Relaxed structures from a DFT study of AlP (F-43m) with C on 3.12% of the P sites (7.6×10²⁰ cm⁻³); periodic array of neutral dopants, at the undoped r2SCAN lattice

They can include metastable forms, forms that only their symmetry keeps from distorting, and reference structures, such as a clean host or a free molecule. Many lattices were held, and may come from another functional.

A doped cell (32 Al, 1 C and 31 P atoms), relaxed in r2SCAN on the undoped crystal's lattice:
64
Lattice="10.9567 0 0 0 10.9567 0 0 0 10.9567" pbc="T T T"
P 1.372 1.372 1.368
P 6.85 1.372 1.369
P 4.106 4.105 1.369
P 9.596 4.105 1.367
P 1.373 6.85 1.368
P 6.852 6.851 1.368
P 4.105 9.596 1.368
P 9.596 9.596 1.37
Al 8.223 5.478 2.741
Al 5.479 8.222 2.74
Al 2.739 0.005 2.76
Al 8.247 0.015 2.765
Al 0.004 2.74 2.76
Al 5.453 2.729 2.765
Al 2.73 5.454 2.764
Al 0.015 8.247 2.765
P 6.849 4.105 4.113
P 4.106 6.85 4.113
P 9.596 6.852 4.114
P 6.852 9.596 4.113
P 4.056 1.389 4.163
P 9.644 1.355 4.162
P 1.39 4.057 4.162
P 1.354 9.644 4.162
Al 5.459 0.004 5.479
Al 8.241 2.74 5.479
Al 0.005 5.459 5.479
Al 5.453 5.453 5.489
Al 2.74 8.241 5.479
Al 8.246 8.246 5.489
Al 0.21 0.21 5.686
Al 2.532 2.533 5.685
C 1.371 1.371 6.848
P 6.851 1.372 6.847
P 4.056 4.055 6.829
P 6.85 6.85 6.846
P 1.372 6.85 6.847
P 9.643 9.643 6.83
P 9.644 4.056 6.864
P 4.057 9.644 6.864
Al 2.533 0.21 8.009
Al 0.21 2.532 8.008
Al 8.241 0.004 8.215
Al 5.46 2.739 8.214
Al 2.74 5.458 8.214
Al 8.247 5.453 8.204
Al 0.004 8.241 8.215
Al 5.454 8.246 8.204
P 4.057 1.355 9.531
P 9.643 1.389 9.532
P 1.354 4.056 9.531
P 1.389 9.644 9.532
P 6.852 4.105 9.58
P 9.596 6.849 9.58
P 4.105 6.851 9.579
P 6.849 9.595 9.58
Al 0.004 0.004 10.934
Al 5.454 0.014 10.928
Al 2.74 2.74 10.934
Al 8.247 2.729 10.929
Al 0.015 5.453 10.928
Al 2.73 8.247 10.928
Al 5.479 5.479 10.953
Al 8.223 8.222 10.953
